{"formula": "Cs2Cu2HfTe4", "sg": "C222", "xc": "MACE-MPA-0 (machine-learned potential)", "volume per atom [A^3/atom]": 35.6}
{"formula": "TiNb3S4Se4", "sg": "P3m1", "case": "at p = 1.5 GPa", "xc": "r2SCAN+D3(BJ)-ATM", "density of states within about 0.4 eV of the Fermi energy [states/eV per atom]": 0.363, "DOS spin polarization near EF [%]": -35.98, "highest spin magnetic moment among all atomic sites [μB]": 0.534}
{"formula": "ZrSiO4 (zirconium silicate)", "sg": "Cmmm", "experiment": "ZrSiO4 (I41/amd): formation enthalpy = -3.516 eV/atom (powder, 298 K, oxide melt solution calorimetry)", "xc": "MACE-MPA-0 (machine-learned potential)", "enthalpy of formation [eV per atom]": -2.97}
{"formula": "CrPt3Se8", "sg": "C2/m", "xc": "HSE12s", "net spin moment [μ_B/atom]": 0.23}
{"formula": "ordered CdS0.2Se0.2Te0.6", "sg": "R3m", "xc": "HSE06 hybrid DFT", "calculated smallest valence-to-conduction band gap at the same k-point [eV]": 0.995}
{"formula": "TiPdGe", "sg": "Pnma", "case": "-1% biaxial strain in the (100) plane", "xc": "DFT-LDA", "density of states within about 0.4 eV of the Fermi energy [states/eV per atom]": 0.430, "E_strain [meV/atom]": 2.917, "average in-plane stress (σxx + σyy)/2 (tensile > 0) [GPa]": -3.146}
{"formula": "NbZr2TiN2", "sg": "Amm2", "case": "on the lattice of HfZr2TiN2", "xc": "mBEEF", "calculated band gap [eV]": 0.00}
{"formula": "C8H4Cr2Se8P2", "sg": "Cmce", "xc": "r2SCAN meta-GGA", "remark": "doubtful: the result may have an error that comes from the set-up or the analysis", "CBM effective mass [m_e]": 2.27}
{"formula": "Zr8In4Cd3Ga", "sg": "I4/mmm", "case": "-1% uniaxial deformation along [001]", "xc": "r2SCAN meta-GGA", "volume per atom [A^3/atom]": 21.3}
{"formula": "HfAuZn4", "sg": "P6/mmm", "xc": "MACE-MPA-0 (machine-learned potential)", "bulk modulus [GPa]": 100}
{"formula": "W3Se3S2Te", "sg": "Cm", "case": "+2.25% shear strain between [100] and [010]", "xc": "HSE06+D3", "E_onset (α = 10 μm⁻¹) [eV]": 2.402, "spectral reflectance at 589 nm [%]": 35.06, "refractive index at a wavelength of 589 nm": 3.903, "extinction coefficient at 589 nm": 0.040, "refractive index at a wavelength of 193 nm": 2.538, "extinction coefficient at 193 nm": 2.275}
{"formula": "Sc2Cu", "sg": "I4/mmm", "xc": "DFT-LDA", "spectral reflectance at 589 nm [%]": 51.85, "refractive index at a wavelength of 589 nm": 1.836, "extinction coefficient at 589 nm": 2.685, "refractive index at a wavelength of 193 nm": 1.796, "extinction coefficient at 193 nm": 1.980}
{"formula": "TiPdSi", "sg": "P63mc", "xc": "MACE-MPA-0 (machine-learned potential)", "remark": "doubtful: it relaxed to a cell whose proportions differ from the given one's by over 8%; without LO-TO splitting", "highest phonon wavenumber at q = 0 (without LO–TO splitting) [cm^-1]": 347}
{"formula": "GeH2Br2 (dibromogermane)", "sg": "C2/m", "case": "constrained to the GeH2Cl2 lattice", "xc": "r2SCAN+rVV10", "nearest-neighbor distance averaged over all atoms [angstrom]": 1.965, "mean distance between the bromine site and the 4 closest atoms [angstrom]": 2.817}
{"formula": "Co2V2O7 (cobalt pyrovanadate)", "sg": "C2/c", "xc": "r2SCAN meta-GGA", "ρ [g/cm³]": 3.804, "nearest-neighbor distance averaged over all atoms [angstrom]": 1.742, "lattice parameter a [angstrom]": 7.585, "b [angstrom]": 8.181, "cell parameter along the c axis [angstrom]": 10.04, "β angle of the conventional unit cell [deg]": 111.7}
{"formula": "Lu2AsTe", "sg": "P6_3/mmc", "xc": "GGA-PBEsol", "ρ [g/cm³]": 9.482, "nearest-neighbor distance averaged over all atoms [angstrom]": 2.830, "lattice parameter a [angstrom]": 4.038, "cell parameter along the c axis [angstrom]": 13.70, "mean distance between the lutetium site and the 6 closest atoms [angstrom]": 2.899}
{"formula": "Sr2CrTaO6", "sg": "Fm-3m", "case": "collinear AFM, moments changing sign from one (001) plane to the next", "xc": "r2SCAN meta-GGA", "ρ [g/cm³]": 6.791, "nearest-neighbor distance averaged over all atoms [angstrom]": 2.137}
{"formula": "La4Ir3Zn", "sg": "Pmm2", "xc": "PET-OMat-S (machine-learned potential)", "lowest zone-center optical phonon frequency (negative if imaginary) [cm^-1]": 33.59}
{"formula": "ordered Mg0.5Zn0.25Hg0.25Te", "sg": "Pmm2", "xc": "HSE06 hybrid DFT", "ρ [g/cm³]": 5.212, "nearest-neighbor distance averaged over all atoms [angstrom]": 2.736}
{"formula": "HfSSe", "sg": "P63mc", "case": "+1.5% uniaxial strain along [1-100], other dimensions held", "xc": "MS0", "calculated smallest valence-to-conduction band gap at the same k-point [eV]": 1.784}
{"formula": "CH7P7O4", "sg": "Pc", "case": "-1% biaxial strain in the (100) plane", "xc": "r2SCAN+D3(BJ)", "remark": "doubtful", "hole eff. mass (directional harmonic avg.) [m_e]": 1.459}
{"formula": "TaNi2Si2", "sg": "I4/mmm", "xc": "DFT-LDA", "remark": "doubtful: it includes the strain energy of another functional's geometry", "enthalpy of formation [eV per atom]": -0.57}
{"formula": "Co3AgCu2Au2", "sg": "R3m", "xc": "EV93", "net spin moment [μ_B/atom]": 0.67}
{"formula": "Sr2Mn4Si3Ge", "sg": "Amm2", "case": "at 2 GPa", "xc": "HSE06 hybrid DFT", "calculated band gap [eV]": 0.00}